Simulation summary

formula	symmetry	system	experimental value	theory	volume [Å³/atom]
tetragonal TaRhPtPd	I-4m2	-	-	r²SCAN+SOC	15
tetragonal Ga2PN	P4/mmm	under biaxial strain of +2.4% in the (001) plane	-	PBEsol	14
rhombohedral MnRu2Al	R-3m	-	-	CHGNet 0.3.0 (machine-learned potential)	13
hexagonal Sn2CGe	P6_3mc	-	-	r2SCAN	22
tetragonal YSeF	P4/nmm	-	YSeF (Pnma): volume 21.28 Å³/atom (diffraction)	PBEsol	21
InNiSb	F-43m	-	-	r2SCAN	20
monoclinic Al5N3As2	Cm	-	-	PBEsol	14
B3PAsSb	P3m1	-0.75% biaxial strain in the (0001) plane	-	PBEsol	14
rhombohedral Cd2HgO3	R-3m	-	-	r²SCAN+D3(BJ)-ATM	15
orthorhombic HfRhNiCu	Pmmm	-	-	PBEsol	14
orthorhombic Rb2SnBrI3	Immm	-	-	LDA	43
tetragonal Ru2GeGa	P4/mmm	-	-	HSE06	13